Computed values

According to AM05, LiZrNO (Pmmn) has a theoretical min. direct gap of 1.757 eV.
According to DD-RSH-CAM, AgAlSiS4 (I-4) has a theoretical min. direct gap of 4.829 eV.
According to HSE06, InBiSe2 (R3m) has a theoretical min. direct gap of 0.852 eV.
According to PBEsol, RbKS5 (Cm) (at 3 GPa) has a theoretical min. direct gap of 1.178 eV.
According to LDA, 2H delafossite AgAlO2 (uniaxial strain ∥ [0001]: +2%) has a theoretical min. direct gap of 2.356 eV.
According to HSE06, In4AlAs3Sb2 (Cm) has a theoretical min. direct gap of 0.411 eV and a direction-averaged hole mass mh (harmonic mean) of 0.078 m0.
According to HSE06, CrVO4-type AlPO4 has a theoretical min. direct gap of 7.418 eV.
At the HSE06 level, LuLi2GaS4 (I-4) shows a theoretical min. direct gap of 4.357 eV.
At the SCAN+rVV10 level, CsHF2 (R-3m) shows a theoretical min. direct gap of 7.061 eV.
At the TPSS level, SrZnO2 (Cmcm) (at the lattice parameters of BaZnO2) shows a theoretical min. direct gap of 1.677 eV. When SrZnO2 (Pnma) is measured, the band gap is 3.95 eV (nanostructure, optical absorption edge).
According to CAM-B3LYP, hexagonal diamond Si (P6_3/mmc) (ε_biax = -2% in the (11-20) plane) has a theoretical min. direct gap of 4.274 eV, an elastic strain energy of 13.05 meV per atom and a ⟨σ∥⟩ (tension positive) of -5.135 GPa. Experimentally, unstrained Si (Fd-3m) has a smallest direct gap of 3.4 eV (300 K).
According to HISS, GaAl3N3P (Amm2) has a theoretical min. direct gap of 0.807 eV, a direction-averaged hole mass mh (harmonic mean) of 0.325 m0, a G_Hill of 98.41 GPa, a polycrystalline Young's modulus (Hill) of 247.1 GPa, an isotropic Poisson ratio (VRH) of 0.256 and a Vickers hardness (empirical model) of 14.86 GPa.